Computed values

## BaMgIn<sub>3</sub> (space group I-4m2), -1% (001) biaxial strain
HSE06 results
lowest optical phonon frequency at Γ (imaginary shown as negative): 52.01 cm⁻¹

## IrAgCu<sub>2</sub> (space group P4/mmm), at p = 10 GPa
PET-OMat-S (machine-learned potential) results
lowest optical phonon frequency at Γ (imaginary shown as negative): 99.12 cm⁻¹

## InSnBi (space group F-43m)
PBEsol results
lowest optical phonon frequency at Γ (imaginary shown as negative): 69.54 cm⁻¹

## CaBi<sub>2</sub>O<sub>4</sub> (space group R-3m)
rVV10 results
lowest optical phonon frequency at Γ (imaginary shown as negative): 40.86 cm⁻¹

## AgGeP (space group R3m), at the lattice parameters of AgSiP
SOGGA results
lowest optical phonon frequency at Γ (imaginary shown as negative): 48.32 cm⁻¹

## zinc tin diarsenide (ZnSnAs<sub>2</sub>) (space group P-4m2)
r2SCAN results
lowest optical phonon frequency at Γ (imaginary shown as negative): 63.52 cm⁻¹
directionally averaged lattice thermal conductivity κ<sub>L</sub> at room temperature: 21.08 W/mK
in-plane (⊥ c) lattice thermal conductivity at room temperature: 22.14 W/mK
lattice thermal conductivity parallel to c (300 K): 18.96 W/mK
directionally averaged lattice thermal conductivity at room temperature without isotope scattering: 21.78 W/mK
lab value: ZnSnAs2 (I-42d): thermal conductivity = 5.6 W/(m K) (polycrystal, 300 K, flash thermal diffusivity); ZnSnAs2 (chalcopyrite, I-42d): thermal conductivity = 15 W/(m K) (300 K)

## Ni<sub>2</sub>CuIn (space group I-4m2)
PBEsol results
lowest optical phonon frequency at Γ (imaginary shown as negative): 136.6 cm⁻¹
phonon-induced electrical resistivity parallel to the basal plane at room temperature: 7.731 μΩ-cm
phonon resistivity ρ<sub>ph</sub> parallel to c at room temperature: 5.725 μΩ-cm
dimensionless electron–phonon coupling λ<sub>el</sub>-ph: 0.168
300 K electron mean free path: 12.95 nm

## Sr4Te3 (space group R-3m), -2% uniaxial strain along [11-20]
PET-MAD-S 1.6 (machine-learned potential) results
lowest optical phonon frequency at Γ (imaginary shown as negative): 37.15 cm⁻¹

## K2Li2Cd2Se3S (space group C2)
r2SCAN results
lowest optical phonon frequency at Γ (imaginary shown as negative): 48.99 cm⁻¹
mean clamped-ion dielectric constant: 4.520
static refractive index n(0) averaged over directions: 2.126

## TiPd<sub>2</sub> (space group I4/mmm), +3% uniaxial deformation along [100]
r2SCAN results
lowest optical phonon frequency at Γ (imaginary shown as negative): 133.4 cm⁻¹

## L12 Mg<sub>3</sub>In (space group Pm-3m)
vdW-DF results
lowest optical phonon frequency at Γ (imaginary shown as negative): 119.5 cm⁻¹

## MgCdPt2In2 (space group P-4m2)
PBEsol results
lowest optical phonon frequency at Γ (imaginary shown as negative): 72.53 cm⁻¹

## TiReS<sub>3</sub>Se (space group P3m1)
rVV10 results
lowest optical phonon frequency at Γ (imaginary shown as negative): 29.66 cm⁻¹

## YScC (space group P2/m), +0.8% uniaxial deformation along [010]
HSE06 results
lowest optical phonon frequency at Γ (imaginary shown as negative): 118.9 cm⁻¹

## SrNiAuCd (space group R3m), +1.5% (11-20) biaxial strain
SevenNet-l3i5 (machine-learned potential) results
lowest optical phonon frequency at Γ (imaginary shown as negative): 68.65 cm⁻¹

## CaO4Br2 (space group Ccce), on the lattice of SrO4Br2
BLYP+D3(BJ) results
lowest optical phonon frequency at Γ (imaginary shown as negative): 69.78 cm⁻¹

## AgCu8 (space group I4/mmm), +0.8% biaxial strain in the (001) plane
EAM (force field) results
lowest optical phonon frequency at Γ (imaginary shown as negative): 58.12 cm⁻¹

## LaAlPAs (space group Cm)
PBEsol results
lowest optical phonon frequency at Γ (imaginary shown as negative): 66.17 cm⁻¹

## Y<sub>2</sub>AgAuTe (space group P-6m2), at p = 6 GPa
HSE06 results
lowest optical phonon frequency at Γ (imaginary shown as negative): 50.00 cm⁻¹

## WRu<sub>3</sub> (space group P4/mmm)
r2SCAN results
lowest optical phonon frequency at Γ (imaginary shown as negative): 100.1 cm⁻¹

## MnAlSn (space group Pnma), +1.6% biaxial (001) strain at constant perpendicular cell length
PET-OMat-S (machine-learned potential) results
lowest optical phonon frequency at Γ (imaginary shown as negative): 79.85 cm⁻¹

## LaCo<sub>2</sub>BGe (space group I4mm)
MACE-MPA-0 (machine-learned potential) results
lowest optical phonon frequency at Γ (imaginary shown as negative): 106.0 cm⁻¹

## ZnScTlSSe<sub>3</sub> (space group P1)
r2SCAN results
lowest optical phonon frequency at Γ (imaginary shown as negative): 56.90 cm⁻¹
mean clamped-ion dielectric constant: 7.102
static refractive index n(0) averaged over directions: 2.665

## NbTiGe<sub>2</sub> (space group P2/m)
PBEsol results
lowest optical phonon frequency at Γ (imaginary shown as negative): 47.80 cm⁻¹
dimensionless electron–phonon coupling λ<sub>el</sub>-ph: 0.643
300 K electron mean free path: 3.942 nm

## YGaAl<sub>2</sub>N<sub>4</sub> (space group Pmm2), +3.6% strain along the [010] axis, no transverse cell relaxation
r2SCAN results
lowest optical phonon frequency at Γ (imaginary shown as negative): 132.1 cm⁻¹
mean clamped-ion dielectric constant: 5.477
static refractive index n(0) averaged over directions: 2.340

## ScTaO4 (space group P2/c), on the lattice of ScBiO4
r2SCAN results
lowest optical phonon frequency at Γ (imaginary shown as negative): 93.63 cm⁻¹
mean clamped-ion dielectric constant: 4.687
static refractive index n(0) averaged over directions: 2.165

## NiSi2 (space group Fm-3m), +4.5% shear strain between [110] and [001]
PBEsol results
lowest optical phonon frequency at Γ (imaginary shown as negative): 290.4 cm⁻¹

## WC-type NbN (space group P-6m2), +2.4% shear strain between [11-20] and [0001]
optB88-vdW results
lowest optical phonon frequency at Γ (imaginary shown as negative): 475.1 cm⁻¹

## lead monotelluride (PbTe) (space group P4<sub>2</sub>/mnm), at the lattice parameters of HgTe
PET-MAD-S 1.6+D3(BJ) (machine-learned potential) results
lowest optical phonon frequency at Γ (imaginary shown as negative): -60.99 cm⁻¹

## In<sub>2</sub>Al<sub>3</sub>P<sub>2</sub>Sb<sub>3</sub> (space group R3m), at p = 1 GPa
PBEsol results
lowest optical phonon frequency at Γ (imaginary shown as negative): 27.78 cm⁻¹

## NbV<sub>2</sub>Zn<sub>3</sub> (space group C2/m)
r2SCAN results
lowest optical phonon frequency at Γ (imaginary shown as negative): 144.0 cm⁻¹

## LiZrSe<sub>2</sub> (space group P-3m1), -1.5% uniaxial deformation along [0001]
HSE06 results
lowest optical phonon frequency at Γ (imaginary shown as negative): 147.9 cm⁻¹